Relaxed structures from a DFT study of O on Si's site in Si (Fd-3m)

They can include metastable forms and reference structures, such as a clean host or a free molecule. Learned potentials proposed many of the starting structures, and made any amorphous part.

A periodic cell (OSi53), relaxed in DD-RSH-CAM with forces of up to 0.22 eV/Å left:
54
Lattice="8.1665 -8.1665 0 8.1665 0 8.1665 0 -8.1665 8.1665" pbc="T T T"
O 8.845 -7.49 1.541
Si 4.756 -3.413 1.968
Si 7.713 -6.368 2.077
Si 1.8 -0.456 2.077
Si 8.801 -10.192 3.393
Si 6.144 -7.534 3.394
Si 3.411 -4.759 3.365
Si 4.789 -6.117 4.699
Si 2.053 -3.381 4.699
Si 7.458 -3.439 4.702
Si 4.726 -0.71 4.702
Si 7.449 -8.886 4.805
Si 10.231 -6.104 4.806
Si 8.838 -12.916 6.067
Si 11.564 -10.223 6.11
Si 3.421 -7.496 6.066
Si 8.839 -7.495 6.123
Si 6.113 -4.771 6.11
Si 6.092 -10.243 6.175
Si 2.158 -6.012 7.321
Si 7.374 -0.793 7.338
Si 7.49 -11.611 7.486
Si 10.206 -8.861 7.467
Si 4.725 -8.845 7.486
Si 7.474 -6.129 7.467
Si 12.955 -6.146 7.485
Si 4.76 -3.408 7.466
Si 10.189 -3.379 7.486
Si 11.57 -12.931 8.829
Si 8.846 -10.225 8.835
Si 14.281 -10.219 8.832
Si 6.111 -7.489 8.835
Si 11.567 -7.501 8.836
Si 8.835 -4.768 8.836
Si 6.248 -13.07 8.869
Si 3.265 -10.088 8.87
Si 10.209 -11.581 10.19
Si 7.475 -8.86 10.18
Si 12.924 -8.864 10.191
Si 4.754 -6.126 10.19
Si 10.206 -6.129 10.183
Si 7.47 -3.411 10.191
Si 6.102 -10.232 11.527
Si 8.84 -7.496 11.54
Si 11.536 -15.625 11.563
Si 8.876 -12.964 11.563
Si 14.277 -12.935 11.563
Si 11.567 -10.225 11.563
Si 12.923 -11.579 12.932
Si 10.199 -8.85 12.896
Si 7.484 -6.138 12.895
Si 14.262 -15.661 14.233
Si 8.842 -10.237 14.234
Si 11.586 -12.915 14.342
